DFT results

Compound	Space group	Case	Method	Remark	Result	lab value
Ba4BiTaO8	#65	-	rev-vdW-DF2	doubtful	hole effective mass (harmonic mean over directions) 0.685 m₀	-
Mn2P	#140	+2.4% shear strain between [001] and [110]	HSE06	-	calculated electronic band gap 0.00 eV	unstrained Mn2P (P-62m): band gap = 0 eV (a metal, no gap)
Y2ZrP3	I4/mmm	-0.5% biaxial strain in the (001) plane	PET-OMat-S (machine-learned potential)	-	E_strain 0.851 meV per atom; mean in-plane stress (negative in compression) -1.305 GPa	-
ZrC2	#191	-	r2SCAN	-	ΔEf 0.67 eV atom⁻¹	-